* MoSSe (P-6m2), +2.25% [11-20]/[1-100] shear strain: PBE+rVV10L calculated band gap Eg 0.72 eV [lab value: MoSSe (Janus 1H monolayer, P3m1): optical gap 1.75 eV (monolayer, 77 K, photoluminescence)]
* SrMgOS (R3m), at 12 GPa: HSE06@PBE calculated min. direct gap 3.607 eV
* TiSiGe (C2/m): PBEsol min. Ti–1NN distance 2.576 Å, maximum distance from Ti to its first-shell neighbors 2.909 Å
* CrTiHfN3 (P3m1), -1.2% uniaxial deformation along [0001]: PBEsol a 3.075 Å, c 7.063 Å, theoretical density 9.201 g/cm3, avg. NN distance rNN 2.106 Å, min. Cr–1NN distance 2.047 Å, maximum distance from Cr to its first-shell neighbors 2.096 Å
* LiCaN (Pnma), -1% biaxial strain in the (001) plane: PBEsol lowest optical-branch frequency at the BZ center (negative for an imaginary mode) 125.0 1/cm, average ε∞ 5.908, direction-averaged n(0) 2.431
* LaSiGeTaO8 (I-4m2), biaxial ε∥ = +1.5%, (100) plane: PBEsol ⟨σ∥⟩ (tension positive) 6.302 GPa
* 10H-ZnS, +2.4% uniaxial deformation along [0001]: SevenNet-0 (machine-learned potential) energy difference ΔE with respect to the unstrained lattice 3.773 meV atom⁻¹, tension-positive uniaxial stress 2.505 GPa
* CuReS2Se2 (P3m1): rev-vdW-DF2 calculated band gap Eg 0.00 eV